Computed values

MgO2Zn (R3m), +0.8% biaxial strain parallel to (0001) by GLLB-SC → calculated minimum direct band gap 3.838 eV [expt.: MgO2Zn (alloy, P63mc): band gap 4.5 eV (film)]
GeSi (R3m) by PBE → calculated minimum direct band gap 0.744 eV
rock-salt AlN by r²SCAN → calculated minimum direct band gap 6.624 eV [expt.: AlN (F-43m): smallest direct gap 5.93 eV (film, spectroscopic ellipsometry)]
In4Te3S (Cmmm), +1.6% biaxial strain in the (001) plane by PBE → calculated minimum direct band gap 0.255 eV
InS, sheet by HSE06@PBE → calculated minimum direct band gap 2.857 eV
InN4ScY2 (P2/m), -2.4% biaxial strain in (001), no Poisson relaxation by r²SCAN → calculated minimum direct band gap 1.110 eV
rhombohedral Bi2Se3 (R-3m), +1.6% biaxial strain in (0001), no Poisson relaxation by PBE+D3(BJ) → calculated minimum direct band gap 0.153 eV [expt.: unstrained Bi2Se3 (tetradymite, R-3m): band gap 0.27 eV (298 K)]
O3Sc2 (R-3c), with the lattice vectors of In2O3 by LDA → calculated minimum direct band gap 3.872 eV [expt.: unstrained O3Sc2 (Ia-3): band gap 6.0 eV (approximate)]
NaNbO2 (P6_3/mmc) by HSE06@PBE → calculated minimum direct band gap 2.448 eV
Cl3In4N3 (Cm), -0.5% biaxial strain parallel to (001) by HSE06@PBE (remark: doubtful: the step to a band edge, which was taken from another method's bands, may not hold here) → calculated minimum direct band gap 0.627 eV
SSeZr, sheet, -1.5% in-plane biaxial strain by GLLB-SC → calculated minimum direct band gap 2.218 eV
Mg3O4Zn (P4/mmm), under an applied pressure of 10 GPa by GW (G₀W₀@PBE) → calculated minimum direct band gap 6.262 eV
GaN3ScY (Cm) by PBE0 → calculated minimum direct band gap 3.519 eV
Al3GaO6 (R3), -3% strain along [0001], no Poisson relaxation by PBE0@PBE → calculated minimum direct band gap 7.189 eV [expt.: Al3GaO6 (alloy, R-3c): band gap 7.88 eV (film, XPS energy-loss onset)]
PbTe2Zn (P-4m2) by GW (G₀W₀@PBE) → calculated minimum direct band gap 1.777 eV
cubic BaZrO3 (Pm-3m), started as Pm-3m by PBEsol → calculated minimum direct band gap 3.357 eV [expt.: smallest direct gap 4.89 eV (cubic perovskite, UV-visible transmittance)]